Calculated properties

In4Ga4SSe7 in No. 156 by PBE+D3(BJ) → calculated VBM–CBM gap 0.5 eV
MnRh2Cu2 in No. 123 by DFT-PBE → mean atomic volume 13 Å³/atom
TiNbVN3 in No. 156, ε_biax = +0.8% in the (11-20) plane by CHGNet 0.3.0 (machine-learned potential) → mean atomic volume 10 Å³/atom
Y2SiWO8 in No. 82, under uniaxial strain of +0.5% in the [001] direction by DFT-PBEsol → mean atomic volume 12 Å³/atom
Ge3Si3C in Cm, +2% uniaxial strain along [001], other dimensions held by DFT (LDA) → electronic density of states near the Fermi level (within about 0.4 eV) 0.075 states/eV per atom
CaCu5-type LaCo5 in No. 191, ε_biax = -2% in the (0001) plane by DFT-PBE → magnetic moment 1.1 Bohr magnetons per atom [measured: unstrained LaCo5 (CaCu5 type, P6/mmm): saturation moment per atom 1.18 μB]
Sc3BN4 in No. 11 by DFT-r2SCAN → calculated minimum direct band gap 0.898 eV
CsRbGa6 in Cm, +5.4% shear strain between [010] and [100] by PBE0@PBE → calculated minimum direct band gap 1.277 eV
MnTe in No. 225 by DFT-PBEsol (remark: not the ground state) → mean atomic volume 22 Å³/atom [measured: MnTe (P63/mmc): volume 24.89 Å³/atom (diffraction)]
Nb2CuAl in No. 47, ε_biax = +1% in the (001) plane by DFT-r2SCAN → mean atomic volume 16 Å³/atom
InBAl4N6 in No. 156 by PET-MAD-S 1.6 (machine-learned potential) → mean atomic volume 11 Å³/atom
GaN in P63/mmc by PBE+D3 → formation enthalpy 0.0 eV atom⁻¹ [measured: GaN (P63mc): formation enthalpy -160 kJ/mol]